Calculated properties

When chalcopyrite AgGaS2 (I-42d) is calculated with PW91, the V/N is 22.1 Å^3/atom. When it is measured, the volume is 21.30 Å³/atom (diffraction).
We ran GGA-PBE on AlBaGe (#187) and found that its theoretical bandgap energy is 0.00 eV. In the lab, it shows a band gap of 0 eV (a metal, no gap).
We ran PET-OMat-S (machine-learned potential) on C14 HfFe2 (P63/mmc) and found that its V/N is 13.9 Å^3/atom.
When Pb3S2Se (#164) is calculated with LDA, the Voigt–Reuss–Hill shear modulus is 34.56 GPa, the E_Hill is 87.53 GPa, the elastic stiffness constant C11 is 107.0 GPa, the elastic stiffness constant C12 is 31.66 GPa and the elastic stiffness constant C13 is 49.00 GPa.
When NiPtZr2Si4 (#6) ((001) in-plane biaxial strain of +2%) is calculated with PET-OMat-S (machine-learned potential), the energy difference ΔE with respect to the unstrained lattice is 7.910 meV/atom and the average in-plane normal stress (+ tensile, − compressive) is 3.984 GPa.
We ran GGA-PBEsol on CoBe (#221) and found that its electronic density of states near the Fermi level (within about 0.2 eV) is 0.940 states/eV per atom, its ⟨vF⟩ is 3.539 10⁵ m/s and its maximum spin magnetic moment on a single atom is 0.320 μB.
We ran TPSS on IrGe (Pnma) (+1% biaxial strain in the (001) plane) and found that its V/N is 15.8 Å^3/atom. When unstrained IrGe (Pnma) is measured, the volume is 15.37 Å³/atom (diffraction).
When AlB3N2P2 (#187) is calculated with r2SCAN+rVV10 (remark: doubtful: it includes the strain energy of another functional's geometry), the E_form is -0.18 eV atom⁻¹.
We ran GGA-PBEsol on Sc2GaN3 (P-3m1) (remark: without LO-TO splitting) and found that its highest phonon wavenumber at q = 0 (without LO–TO splitting) is 647 cm-1.
We ran GGA-PBE on Al9Ta2Ti (#69) and found that its electronic density of states near the Fermi level (within about 0.4 eV) is 0.265 states/eV per atom.
When tetragonal GeO2 (ε = +2% along [100], all other strain components zero) is calculated with GGA-PBEsol, the average nearest-neighbor distance is 1.890 Å, the shortest center-to-vertex distance in the O coordination polyhedron is 1.890 Å and the maximum first-shell bond length around oxygen is 1.942 Å.
We ran r2SCAN+rVV10 on PtSeTe (#156) and found that its electronic density of states near the Fermi level (within about 0.2 eV) is 0.287 states/eV per atom, its ⟨vF⟩ is 4.898 10⁵ m/s, its Voigt–Reuss–Hill shear modulus is 34.25 GPa, its E_Hill is 85.81 GPa, its elastic stiffness constant C11 is 173.1 GPa and its elastic stiffness constant C12 is 58.36 GPa.
We ran r²SCAN on CaPbZr2O6 (Pmm2) and found that its V/N is 14.4 Å^3/atom.
We ran HSE on O'3-MnNaO2 (remark: not the ground state; doubtful: differences from other cells or methods may come from unequal k-meshes, smearings or other settings) and found that its maximum spin magnetic moment on a single atom is 3.328 μB. In the lab, it shows an ordered moment of 2.92 μB (for Mn).
When Sn2CrIn6O9 (#225) is calculated with PBE+U, the net magnetization is 0.22 Bohr magnetons per atom.
We ran GGA-PBEsol on spinel Co3S4 ((110) in-plane biaxial strain of -0.75%) and found that its electronic density of states near the Fermi level (within about 0.4 eV) is 0.660 states/eV per atom.
We ran CHGNet 0.3.0 (machine-learned potential) on Nb2C (#164) (under 3 GPa) and found that its V/N is 14.1 Å^3/atom.
We ran LDA on InZnGaO4 (#160) (lattice fixed to that of GaCdInO4) and found that its mh* (harmonic average over directions) is 0.898 m0.
When SiGe5N8 (#6) ((001) in-plane biaxial strain of +0.5%) is calculated with SevenNet-l3i5 (machine-learned potential), the energy difference ΔE with respect to the unstrained lattice is 0.577 meV/atom and the average in-plane normal stress (+ tensile, − compressive) is 1.536 GPa.
We ran LDA on Ge9Si (#119) and found that its E_form is 0.01 eV atom⁻¹.
We ran PBE0@PBE on SnGe3Se4 (#6) and found that its theoretical smallest direct gap is 1.954 eV.
We ran GGA-PBE on GeSi2O6 (#15) and found that its mh* (harmonic average over directions) is 2.243 m0.
When Hf4S2Se3Te3 (P3m1) is calculated with rVV10, the V/N is 27.0 Å^3/atom.
When GaAl3B2N6 (P3m1) is calculated with GGA-PBE, the theoretical smallest direct gap is 3.589 eV.
We ran B3LYP on RuTe2 (Pa-3) (+1% biaxial strain in the (001) plane) and found that its theoretical smallest direct gap is 1.434 eV.
We ran WC on 14H-SiC ((0001) in-plane biaxial strain of -3.6%) and found that its theoretical bandgap energy is 1.50 eV. As measured, unstrained SiC (hexagonal, P63mc) has a band gap of 2.86 eV (single crystal, 300 K, indirect, optical absorption).
We ran GGA-PBE on Pd4SiGe3 (P21/m) (at 3 GPa) and found that its theoretical bandgap energy is 0.00 eV.
When Na3SbSe4 (#217) (lattice fixed to that of Na3SbS4) is calculated with HSE06@PBE, the theoretical smallest direct gap is 1.799 eV.
We ran PW91 on B7P3Sb4 (R3m) and found that its mh* (harmonic average over directions) is 0.267 m0.
We ran PET-OMat-S (machine-learned potential) on Co5Ir5Ru2 (#156) ((0001) in-plane biaxial strain of -0.75%) and found that its energy difference ΔE with respect to the unstrained lattice is 2.469 meV/atom and its average in-plane normal stress (+ tensile, − compressive) is -4.062 GPa.
We ran GGA-PBE on WMoYCsO8 (#156) and found that its E_form is -2.54 eV atom⁻¹.
When LiNiLa (#189) ([0001] axis strained uniaxially by -3.6%) is calculated with GGA-PBEsol, the electronic density of states near the Fermi level (within about 0.2 eV) is 0.639 states/eV per atom.